First-principles data

[PBE] L11 PtCu (space group R3̄m), +1% uniaxial strain along [0001]: cell volume per atom = 14.1 Å³/atom
[PBEsol] indium aluminum phosphide (In₃Al₅P₈) (space group P3m1): conduction-band effective mass = 0.39 m_e
[PBEsol] BaCdPb₂ intermetallic (space group Amm2): D(E) averaged from about 0.2 eV below to about 0.2 eV above E_F = 0.418 states/eV per atom, mean carrier speed at the Fermi energy = 5.770 10⁵ m/s
[optB88-vdW] cadmium oxide (space group P4₂/mnm): Voigt–Reuss–Hill shear modulus = 9.87 GPa, polycrystalline Young's modulus (Hill) = 28.49 GPa, E − E_ZB = 21.57 meV atom⁻¹, isotropic Poisson ratio (VRH) = 0.443
[GFN1-xTB (tight binding)] titanium dioxide(B) (space group C2/m) (remark: doubtful): conduction-band effective mass = 2.45 m_e [experiment: TiO2 (anatase, I41/amd): electron mass = 1 m_e (smallest effective mass, slightly oxygen-deficient)]
[revPBE] hafnium niobium vanadium oxide (HfNbV₂O₈) (space group P2/m): spin polarization near the Fermi level = 92.28 %, max. atomic spin moment m_s = 1.328 μB
[LDA] GaIn₂P₂As (space group P3m1): ΔE_f = -0.25 eV atom⁻¹
[PBEsol] molybdenum (space group Fm3̄m): ρ_calc = 10.27 g/cm3, mean nearest-neighbour distance = 2.799 Å, lattice parameter a = 3.959 Å, ⟨d_NN⟩ (Mo site, 12-fold coordination) = 2.799 Å [experiment: Mo (bc cubic, Im-3m): density = 10.2 g/cm³ (293 K)]
[PBE+D3(BJ)] platinum diselenide (space group P3̄m1), on the lattice of PtS2: B_0 = 146 GPa
[RPBE] RuCo2Ni3Si3 (space group Amm2): D(E) averaged from about 0.2 eV below to about 0.2 eV above E_F = 0.729 states/eV per atom
[PBEsol] rock-salt thulium antimonide: cell volume per atom = 28.7 Å³/atom [experiment: volume = 28.14 Å³/atom (diffraction)]
[optB88-vdW] Mn2Fe2Co (space group Cm): D(E) averaged from about 0.2 eV below to about 0.2 eV above E_F = 1.525 states/eV per atom, spin polarization near the Fermi level = -10.10 %, max. atomic spin moment m_s = 0.927 μB
[SCAN] Ni₃Pt intermetallic (space group P6̄m2) (remark: doubtful: it includes the strain energy of another functional's geometry): ΔE_f = 0.01 eV atom⁻¹
[r²SCAN] Sr3CoNb2O9 (space group C2): theoretical band gap on the k-point mesh, which may exceed the true gap (0 if below 0.1 eV) = 0.00 eV
[rigid-ion Morse (force field)] Ba3ZrSn2O9 (space group P4/mmm), at 8 GPa: cell volume per atom = 13.7 Å³/atom
[rev-vdW-DF2] Au₂TeO₃ (space group Pma2), on the lattice of Ag2TeO3: mean nearest-neighbour distance = 2.047 Å, ⟨d_NN⟩ (Au site, 6-fold coordination) = 2.601 Å
[GW (G0W0@PBE)] sodium tantalum sulfide (NaTaS₃) (space group R3m), at 2 GPa: theoretical minimum direct band gap = 2.350 eV
[HSE06] Al₄TeSe₂S (space group P3m1), +0.75% shear strain between [1-100] and [11-20]: theoretical minimum direct band gap = 2.105 eV
[PET-MAD-S 1.6 (machine-learned potential)] sodium lithium sulfide (Na₂LiS₃) (space group Amm2): cell volume per atom = 20.5 Å³/atom
[SevenNet-0 (machine-learned potential)] WSSe, 2D sheet, -2% biaxial strain in its plane (remark: without LO-TO splitting): ω_max(Γ) = 394 cm⁻¹
[PBEsol] Ga7AlP8 (space group P3m1), -2% biaxial strain in the (0001) plane: lattice parameter a = 3.758 Å, cell length c = 25.49 Å, ρ_calc = 4.063 g/cm3, mean nearest-neighbour distance = 2.323 Å, shortest P nearest-neighbour distance = 2.322 Å, first-shell P bond distance (max.) = 2.369 Å
[revPBE] GaInN2 (space group P3m1): cell volume per atom = 14.3 Å³/atom
[PBEsol] CsCl-type PdIn, -1% uniaxial strain along [001]: ρ_calc = 10.72 g/cm3, mean nearest-neighbour distance = 2.813 Å, shortest Pd nearest-neighbour distance = 2.813 Å, first-shell Pd bond distance (max.) = 2.813 Å, ⟨ε_⊥⟩ = 0.445 %
[PET-OMat-S (machine-learned potential)] VCo₂Pb intermetallic (space group Fm3̄m): cell volume per atom = 14.4 Å³/atom
[PBE] CaZnPI (space group R3m) (remark: doubtful): cell volume per atom = 28.5 Å³/atom
[HSE06] antimony selenide, 2D sheet, +2% biaxial strain in its plane: conduction band minimum below the vacuum level = 4.52 eV
[PBE] niobium molybdenum selenide (NbMoSe₄) (space group P6̄m2): D(E) averaged from about 0.2 eV below to about 0.2 eV above E_F = 0.461 states/eV per atom
[PBE+U] calcium copper cobalt oxide (Ca₂CuCo₂O₅) (space group C2): magnetization M = 0.59 μB/atom
[LAK] tantalum vanadium oxide (TaVO₅) (space group P2₁/m), +1.5% biaxial strain in the (010) plane: theoretical minimum direct band gap = 2.114 eV
[PBE] FePb2TaO6 (space group Pmm2): magnetization M = 0.43 μB/atom
[PET-OMat-S (machine-learned potential)] platinum palladium silicide (PtPdSi₂) (space group Pmn2₁) (remark: without LO-TO splitting): ω_max(Γ) = 396 cm⁻¹
[PBEsol] scandium silver vanadium oxide (ScAgV₂O₆) (space group I4̄2m): cell volume per atom = 10.2 Å³/atom